{"compound": "CdMoN2", "space_group": "P6_3mc", "method": "r2SCANh", "E_form [eV/atom]": -0.2}
{"compound": "BiTe", "space_group": "P-3m1", "method": "rev-vdW-DF2", "E_form [eV/atom]": -0.2, "expt.": "formation enthalpy = -34 kJ/mol (298 K, EMF of concentration cells)"}
{"compound": "Ca4Ir6O19", "space_group": "I23", "method": "r2SCAN meta-GGA", "E_form [eV/atom]": -1.5}
{"compound": "SrHf3N4", "space_group": "P6_3/mmc", "method": "r2SCAN meta-GGA", "E_form [eV/atom]": -1.8}